Simulation summary

hexagonal molybdenum mononitride in #194, uniaxial [0001] strain of +1%, laterally clamped / r2SCAN / average nearest-neighbour interatomic distance 2.164 angstrom / minimum distance from Mo to its nearest neighbors 2.143 angstrom / longest Mo bond length in the first coordination shell 2.225 angstrom
tetragonal ordered In0.4Ga0.6Sb in #119 / PET-MAD-S 1.6+D3(BJ) (machine-learned potential) / E_form -0.19 eV atom⁻¹
rhombohedral InO4ScZn in #160 / SevenNet-0 (machine-learned potential) / single-crystal elastic constant C44 46.57 GPa / ν_VRH 0.351 / longitudinal wave velocity of the polycrystalline aggregate 6.340 km s⁻¹ / polycrystalline transverse sound velocity 3.036 km s⁻¹ / Debye temperature from elastic wave velocities 431.5 K
Na3BiS4 in I-42m, on the lattice of Ag3BiS4 / r2SCAN / wavenumber of the lowest-lying optical phonon at the Brillouin zone centre (negative if imaginary) -46.10 cm-1
orthorhombic Ag2AuCd5 in #71 / MACE-MPA-0 (machine-learned potential) (remark: doubtful: it relaxed to a cell whose proportions differ from the given one's by over 8%) / E_form -0.08 eV atom⁻¹
tetragonal GeSbV in #107, at the lattice parameters of VGeAs / LDA / wavenumber of the lowest-lying optical phonon at the Brillouin zone centre (negative if imaginary) 203.2 cm-1
trigonal Ag2As2LaSr in #164 / LDA (remark: doubtful: it includes the strain energy of another functional's geometry) / E_form -0.81 eV atom⁻¹
tetragonal Ag4CoNi in #123, at the lattice parameters of CoNiCu4 / r2SCAN / wavenumber of the lowest-lying optical phonon at the Brillouin zone centre (negative if imaginary) 106.8 cm-1
trigonal CaCu2Pb2Sc in #164 / r2SCAN+SOC / volume 22.0 Å³ per atom
AuAgSn in F-43m / r2SCAN (remark: without LO-TO splitting) / maximum zone-center phonon frequency (no LO-TO splitting) 136 cm-1
Ga4AlAs3Sb2 in R3m, +2.4% biaxial strain in the (10-10) plane / PBEsol / wavenumber of the lowest-lying optical phonon at the Brillouin zone centre (negative if imaginary) 36.32 cm-1
monoclinic ordered Fe2Pt2Al0.5Ga0.5 in #10 / LDA / calculated bandgap energy 0.00 eV
Rh3Zn2Sb in P-3m1, +1% uniaxial strain along [11-20] / HSE06 / calculated bandgap energy 0.00 eV
Au2AsPO8 in C2 / r2SCAN / unit cell dimension c 7.820 angstrom / density ρ 5.898 g/cm^3 / conventional unit-cell parameter β 96.90 °
hexagonal niobium monotelluride in #187 / r2SCAN (remark: without LO-TO splitting) / maximum zone-center phonon frequency (no LO-TO splitting) 230 cm-1
rhombohedral CuPdSr2 in #160 / LDA / E_form -0.32 eV atom⁻¹
trigonal CaMg5P4 in #164, +2.4% (0001) biaxial strain / HSE06 / volume 21.1 Å³ per atom
RbZnI3 in Cmc21 / HSE06 / highest zone-center phonon frequency of the computed cell 191.4 cm-1
ramsdellite titanium dioxide in #62, +2.4% (100) biaxial strain / PBEsol / volume 11.6 Å³ per atom [expt.: unstrained TiO2 (Pnma): volume 11.43 Å³/atom (diffraction)]
rhombohedral AuCNb2 in #166, +1.5% (10-10) biaxial strain / r2SCAN (remark: without LO-TO splitting) / maximum zone-center phonon frequency (no LO-TO splitting) 644 cm-1
triclinic As4OsSi4 in #1 / PBE0+SOC / calculated bandgap energy 2.46 eV
tetragonal BaNa2S2 in #139 / r2SCAN0 / calculated minimum direct band gap 4.309 eV
Au2AgSn in P4/mmm / vdW-DF3-opt2 / E_form -0.09 eV atom⁻¹
trigonal GaGeSb in #164 / LDA / E_form -0.01 eV atom⁻¹